Simulation summary

1. B2 RhAl in Pm$\bar{3}$m, cubic, (110) biaxial strain, ε = -1%: DFT-HSE06 (remark: without LO-TO splitting) maximum zone-center phonon frequency (no LO-TO splitting) 306 cm^-1
2. cubic MnFePtGa in F$\bar{4}$3m, cubic: DFT-PBEsol net spin moment 1.03 μ_B/atom
3. Ti2Mo2S5Te3 in P3m1, +2.25% uniaxial strain along [1-100]: HSE06+D3(BJ) density of states within about 0.4 eV of the Fermi energy 0.224 states/eV per atom, energy relative to the unstrained structure 3.797 meV/atom, axial stress under uniaxial loading (tensile positive) 3.028 GPa
4. Ti3S in R-3c: PET-OMat-S (machine-learned potential) atomic volume 17.1 Å³/atom
5. trigonal Na$_{2}$PdC$_{2}$ in P$\bar{3}$m1, trigonal: DFT-HSE06 lattice parameter a 4.481 angstrom, lattice parameter c 5.253 angstrom, density 3.207 g/cm^3, ⟨d$_{NN}$⟩ 1.957 angstrom, minimum distance from Pd to its nearest neighbors 1.999 angstrom, maximum first-shell Pd–neighbour separation r$_{max}$ 1.999 angstrom; vs experiment: a = 4.464 Å (powder diffraction)
6. monoclinic Ba$_{3}$SrPt$_{2}$I$_{2}$ in Pm, monoclinic: OFR2 (remark: doubtful: it includes the strain energy of another functional's geometry) enthalpy of mixing ΔH$_{mix}$ from the P21/m end members Sr$_{2}$PtI and Ba$_{2}$PtI -4.180 meV/atom
7. monoclinic PdTe$_{3}$Se$_{2}$ in P2/m, monoclinic: v2-sregTM calculated VBM–CBM gap 0.00 eV
8. monoclinic Bi$_{2}$Te$_{3}$ in C2/m, monoclinic: r2SCAN+D3(BJ) ω$_{max}$(Γ) of the simulation cell 146.0 cm^-1